Simulation summary

formula & symmetry & case & method & remark & result & experimental value \\
\hline
NbMoSe$_2$Te$_2$ & P$\bar{6}$m2, no. 187 & Ta-for-Nb substitution, 1 in 4 & rVV10 & - & substitutional energy 0.2 eV & - \\
(11$\bar{2}$0) GaAl$_3$N$_3$P surface & P3m1, no. 156 & 8.3 Å film & r²SCAN & - & electron affinity (EA) 3.8 eV & - \\
(010) β-NaFeO2-type MgSiN$_2$ surface & - & 12.9 Å film & HSE06@PBE & - & calculated energy gap 4.3 eV & bulk MgSiN2 (wurtzite-type superstructure, orthorhombic, Pna21): band gap = 5.6 eV (powder, X-ray absorption and emission spectroscopy) \\
Cu2GaAl2 & P3m1 & - & PBEsol & - & density of states N(E) averaged over approximately E$_F$ ± 0.2 eV 0.317 states/eV per atom & - \\
ZrSnS$_2$TeSe & - & ultrathin sheet & r²SCAN & doubtful & WF 5.3 eV & - \\
MgCdZn2O4 & P3m1 & neutral O vacancy (next to 1 Mg and 3 Zn), 32-atom cell & HSE06@PBE & - & calculated maximum gap around the Fermi energy 1.043 eV; calculated HOMO-LUMO gap 1.043 eV & - \\
SrMnO$_3$ & I4/mcm, no. 140 & - & HSE06 & - & calculated maximum gap around the Fermi energy 1.781 eV; calculated HOMO-LUMO gap 1.781 eV; max. atomic spin moment m$_s$ 2.820 Bohr magnetons & SrMnO3 (4H hexagonal perovskite, P63/mmc): band gap = 2.5 eV (film, UV-Vis transmission); SrMnO3 (Pm-3m): ordered moment = 2.6 μB (for Mn, 77 K, neutron diffraction) \\
GaSb & - & slab cut parallel to the (100) plane, about 11 Å thick, with As for the outermost Sb & vdW-DF-cx & - & density of states N(E) averaged over approximately E$_F$ ± 0.2 eV 0.427 states/eV per atom & - \\
NiSi2 & Fm-3m & (110) surface, 3.8 Å film & PBEsol & doubtful & density of states N(E) averaged over approximately E$_F$ ± 0.2 eV 0.284 states/eV per atom & - \\
CdCl2 & R-3m & sheet, 5 layers & HSE06@PBE & - & calculated direct band gap 4.875 eV & bulk CdCl2 (R-3m): band gap = 6.4 eV (single crystal, near-normal-incidence reflectance) \\
HfTaSe$_4$ & P$\bar{3}$m1, no. 164 & - & optB88-vdW & - & density of states N(E) averaged over approximately E$_F$ ± 0.4 eV 0.352 states/eV per atom & - \\
α-V2O5 & Pmmn & (010) surface, 17.3 Å film & PBEsol & - & average nearest-neighbor distance 1.688 Å; slab thickness between the outermost nuclei 15.88 Å; smallest interatomic separation 1.579 Å & - \\
Cs3CoF6 & Fm-3m & (110) surface, 6.8 Å film & r²SCAN & not the ground state & magnetic moment per atom 0.4 Bohr magnetons per atom & - \\
(010) B27 FeB surface & - & 8.8 Å film & PBE & - & γ$_{surf}$ 3.1 J m-2 & - \\
NaLiNb$_2$O$_6$ & R3, no. 146 & neutral Li self-interstitial, 40-atom cell & r²SCAN & - & largest atomic shift in the host crystal 0.408 Å & - \\
Ti$_2$GeSi$_3$ & C2, no. 5 & - & PBE & - & a-axis length 4.868 Å; unit-cell parameter b 8.371 Å; c-axis lattice parameter 4.954 Å; density 4.769 g/cm³; average nearest-neighbor distance 2.568 Å; interaxial angle β in the conventional cell 119.4 ° & - \\
(001) GeSiO$_4$ surface & P2$_1$/c, no. 14 & 4.7 Å film & PET-OMAD-S (machine-learned potential) & - & γ$_{surf}$ 1.0 J m-2 & - \\
TiNbO4 & Cmmm & (100) surface, 9.9 Å film & r²SCAN & - & density of states N(E) averaged over approximately E$_F$ ± 0.2 eV 0.369 states/eV per atom & - \\
SnBiSbTe4 & R3m & sheet, 2 layers & HSE06 & doubtful & ionization potential (IP) 5.0 eV & - \\
(001) ZnTa$_2$O$_6$ surface & C2, no. 5 & 11.7 Å film & PET-OMAD-S+D3(BJ) (machine-learned potential) & - & γ$_{surf}$ 1.7 J m-2 & - \\
Li$_3$LaAg$_4$ & Im$\bar{3}$m, no. 229 & - & PBEsol & - & density of states N(E) averaged over approximately E$_F$ ± 0.4 eV 0.455 states/eV per atom & - \\
YNbO4 & P21 & (100) surface, 10.2 Å film & HSE03 & - & calculated direct band gap 3.920 eV & bulk YNbO4 (monoclinic fergusonite, C2/c): band gap = 4.56 eV (powder, 300 K, diffuse reflectance) \\
LiMgN & - & slab cut parallel to the (101) plane, about 12 Å thick, with K for the outermost Li & rev-vdW-DF2 & - & WF 2.0 eV & - \\
(100) MoGeSi surface & Cmmm, no. 65 & 4.6 Å film & PBE & - & average nearest-neighbor distance 2.571 Å; slab thickness between the outermost nuclei 2.869 Å; smallest interatomic separation 2.486 Å & - \\
alpha-Ti & - & neutral Ti vacancy, 36-atom cell, from the pure elements & PBE & - & formation energy 2.1 eV & Ti (P63/mmc): vacancy formation energy = 1.27 eV \\
ScAlN2 & R-3m & (11-20) surface, 7.6 Å film & WC & - & calculated energy gap 0.6 eV & - \\
A15 Nb$_3$Al & Pm$\bar{3}$n, no. 223 & Zr-for-Nb substitution, 8.33% Zr & r²SCAN & doubtful: the average over energy may be far from the value at the Fermi level itself, and can even change the other way & density of states N(E) averaged over approximately E$_F$ ± 0.4 eV 1.207 states/eV per atom & - \\
Hf$_2$ZrS$_4$Se$_2$ & C2/m, no. 12 & neutral vacant Se site, 27-atom cell, from the pure elements & LDA & doubtful: it includes the strain energy of another functional's geometry & formation energy 3.2 eV & - \\
HgZn3S4 & Cm & - & PBEsol & - & a-axis length 14.39 Å; unit-cell parameter b 3.857 Å; c-axis lattice parameter 6.718 Å; density 5.274 g/cm³; average nearest-neighbor distance 2.346 Å; interaxial angle β in the conventional cell 117.5 ° & - \\
BiSbTe3 & C2/m & sheet, 2 layers & PBE+D3(BJ) & - & average nearest-neighbor distance 3.041 Å; geometric thickness (center to center of the outermost atoms) 17.63 Å; mean layer spacing 10.11 Å & - \\
(110) YScN$_2$ surface & P4/mmm, no. 123 & 14.2 Å film & r²SCAN & doubtful: it includes the strain energy of another functional's geometry & γ$_{surf}$ 1.1 J m-2 & - \\
Cu$_2$H & C2/m, no. 12 & neutral B at an interstitial site, 36-atom cell & r²SCAN & - & largest atomic shift in the host crystal 0.215 Å & - \\